DFT results

Crystal & Space group & System & experimental value & Theory & Remark & Result \\
\hline
CaO3Ti & P4mm, #99 & - & - & PET-MAD-S 1.6 (machine-learned potential) & doubtful: it relaxed to a cell whose proportions differ from the given one's by over 8%; without LO-TO splitting & highest zone-center phonon frequency 654 cm⁻¹ \\
C2NbTa & P-6m2, #187 & +2.4% (11-20) biaxial strain & - & PET-OMat-S (machine-learned potential) & - & volume 12.0 Å³ per atom \\
Ge3Sn & P-3m1, #164 & +1.6% (0001) biaxial strain & - & DFT (PBEsol) & without LO-TO splitting & highest zone-center phonon frequency 267 cm⁻¹ \\
As2GaIn & P-4m2, #115 & fixed InGaP2 cell & - & DFT (PBE) & - & shear modulus (Hill average) 31.74 GPa; Young's modulus (Hill average) 85.33 GPa; elastic constant C11 139.9 GPa; elastic constant C12 55.61 GPa; elastic constant C13 77.56 GPa \\
AgKN2Pb & P-4m2, #115 & - & - & DFT (PBE) & - & formation energy 0.86 eV per atom \\
Pt2Ni2GeSi3 & Pm & - & - & rSCAN & doubtful: it includes the strain energy of another functional's geometry & formation energy -0.50 eV per atom \\
Cs2PbSnBr6 & P4/mmm & +1.2% biaxial strain in the (110) plane & - & DFT (PBE) & - & volume 42.9 Å³ per atom \\
C2SiZr & P4/mmm, #123 & - & - & PW91 & - & density of states within about 0.2 eV of the Fermi level 0.220 states/eV per atom; mean Fermi velocity 6.802 10⁵ m/s \\
HfSi4Ti2V & Pmmm, #47 & - & - & LAK & - & density of states within about 0.2 eV of the Fermi level 0.526 states/eV per atom \\
AlAsNP & R3m, #160 & - & - & DFT (PBE) & - & theoretical smallest direct gap 0.888 eV \\
wurtzite InAs & P63mc & +0.5% biaxial strain in the (0001) plane & unstrained InAs (F-43m): volume 27.79 Å³/atom (diffraction) & DFT (PBEsol) & - & volume 28.3 Å³ per atom \\
MoS8W3 & Imm2, #44 & +1% (010) biaxial strain & - & PBE+D3(BJ) & doubtful & mean electron effective mass 0.57 electron masses \\